Simulation summary

## Hf4N (Cmmm)
HSE06 results
heat of formation: -0.78 eV/atom

## KCaCoH6 (F-43m)
PBEsol results
calculated E_gap: 1.77 eV

## Y6Ag3AuIn2 (I4mm)
SevenNet-0 (machine-learned potential) results
atomic volume: 25.1 Å^3/atom

## B2 caesium auride
r2SCAN results
remark: without LO-TO splitting
top zone-centre optical mode: 58 1/cm

## wurtzite ZnTe (P63mc), +0.75% uniaxial strain along [11-20]
PBEsol results
lowest zone-center optical phonon frequency (negative if imaginary): 42.18 1/cm
average lattice thermal conductivity at 300 K: 17.26 W/(m·K)
300 K lattice thermal conductivity (LTC) transverse to the c axis: 17.10 W/(m·K)
c-axis phonon thermal conductivity κ_ph at T = 300 K: 17.59 W/(m·K)
κ_l,avg (300 K, no isotope scattering): 17.89 W/(m·K)
experiment: unstrained ZnTe (F-43m): thermal conductivity = 0.18 W/(cm K) (300 K, lattice part), thermal conductivity = 18 W/(m K) (300 K); unstrained ZnTe (cubic, F-43m): thermal conductivity = 0.18 W/(cm K) (300 K)

## ordered Mg0.25Cd0.75S (R3m), (10-10) biaxial strain, ε = -1.5%
mBEEF results
E(ε) − E(0): 3.524 meV/atom
half-trace of the in-plane stress tensor (compression negative): -1.304 GPa

## MgZrAg (P4/nmm)
PBEsol results
lowest zone-center optical phonon frequency (negative if imaginary): 79.75 1/cm
phonon-limited in-plane resistivity ρ_ab at 300 K: 9.956 μΩ cm
300 K lattice-scattering resistivity along c: 13.91 μΩ cm
electron-phonon coupling strength λ: 0.222
electron mean free path at 300 K: 16.12 nm

## ZrTaTi2Ge2 (P4mm)
WC results
remark: doubtful: it includes the strain energy of another functional's geometry
heat of formation: -0.63 eV/atom

## V4SnTe8 (F-43m)
SevenNet-l3i5 (machine-learned potential) results
heat of formation: -0.34 eV/atom

## In2Al3PAs4 (I-4m2), +2.4% shear strain between [001] and [100]
r2SCAN results
static ε_r: 11.7

## CsTlCu2Br4 (I222)
PBEsol results
heat of formation: -0.84 eV/atom

## FrRb2I3 (P-3m1)
PBEsol results
maximum phonon frequency at Γ (simulation cell): 87.51 1/cm

## Sc3AlN4 (Pm-3m), -1.5% uniaxial strain along [001]
r2SCAN results
E(ε) − E(0): 3.053 meV/atom
uniaxial normal stress (compression negative): -5.878 GPa

## InTiAl2Sb4 (I-4)
vdW-DF2 results
remark: doubtful
mean density of states in a window of roughly ±0.2 eV centred on E_F: 0.478 states/eV per atom

## NaBZrO4 (I-4)
PBEsol results
Debye temperature from elastic constants: 396.6 K

## LiO8 (Cm), at a pressure of 1.5 GPa
PBEsol results
atomic volume: 10.0 Å^3/atom

## Ti2Zn2NiCuAl2 (P-4m2)
r2SCAN results
mean density of states in a window of roughly ±0.2 eV centred on E_F: 0.469 states/eV per atom

## Ta2Te (P4/nmm)
optB88-vdW results
atomic volume: 22.4 Å^3/atom

## ordered Ge0.625Si0.375 (Pm), ε_biax = +3.6% in the (001) plane, all other strains zero
Tersoff (force field) results
remark: without LO-TO splitting
top zone-centre optical mode: 411 1/cm

## ordered LaAg3Al0.5Ga1.5 (P-6m2)
PBEsol results
heat of formation: -0.29 eV/atom

## Sb3ScSe2S2Te2 (Cm)
HSE06+D3(BJ) results
calculated min. direct gap: 1.222 eV

## LaAuCdGe2 (I-4m2)
PBEsol results
lowest zone-center optical phonon frequency (negative if imaginary): 24.16 1/cm

## NbCoNiAl (F-43m), +2% uniaxial strain along [111], other dimensions held
PBEsol results
total magnetic moment per atom: 0.17 Bohr magnetons per atom

## Be3Zn3TeSe5 (Cm)
r²SCAN+D3(BJ)-ATM+SOC results
mixing energy relative to BeZnTe2 and BeZnSe2 in the R3m structure: 31.95 meV/atom

## Pb4ZnS2Te3 (R3m)
r2SCAN results
D_calc: 5.931 g cm⁻³
average nearest-neighbour interatomic distance: 2.821 Å
unit cell dimension a: 4.314 Å
lattice parameter c: 69.90 Å
mean Pb-site bond distance (CN = 4): 3.041 Å

## Ga3AlN2As2 (Cm)
PBEsol results
atomic volume: 16.3 Å^3/atom

## BeZnTe2 (P-4m2)
DD-r²SCANH results
calculated E_gap: 2.70 eV

## FeCo4Al3 (P4/mmm), constrained to the FeCo4Ga3 lattice
PBEsol results
average nearest-neighbour interatomic distance: 2.444 Å
mean distance between the Al site and its first-shell neighbors: 2.588 Å

## hexagonal MnCoGe (P63/mmc), +3% uniaxial strain along [11-20]
PBEsol results
remark: without LO-TO splitting
top zone-centre optical mode: 298 1/cm

## aluminium antimonide (P63/mmc), (0001) biaxial strain, ε = -2%
r2SCAN results
mean density of states in a window of roughly ±0.2 eV centred on E_F: 0.331 states/eV per atom
average v_F: 7.680 10⁵ m/s
half-trace of the in-plane stress tensor (compression negative): -1.538 GPa

## Ba4N2HI (R-3m)
r²SCANh results
calculated min. direct gap: 2.020 eV

## VCo2Zn (P4/mmm), +4.5% [110]/[001] shear strain
PBEsol results
lowest zone-center optical phonon frequency (negative if imaginary): 178.6 1/cm